Compound & Symmetry & System & Method & Remark & Highest-frequency Γ mode without LO–TO splitting [1/cm] & experiment \\
\hline
CuPt-ordered Ga$_{0.5}$Al$_{0.5}$As & R3m & - & r²SCAN & without LO-TO splitting & 364 & - \\
α-LiAlO2 & R-3m & +2.4% uniaxial strain along [1-100] & vdW-DF-C09 & without LO-TO splitting & 712 & - \\
tetradymite-type Sb$_2$SeTe$_2$ & - & - & PET-OMAD-S+D3(BJ) (machine-learned potential) & without LO-TO splitting & 176 & highest zone-centre phonon 168 cm⁻¹ (rhombohedral tetradymite-type, 300 K, polarised micro-Raman) \\
LiNaSiH$_6$ & F$\bar{4}$3m & - & GGA-PBE & without LO-TO splitting & 1898 & - \\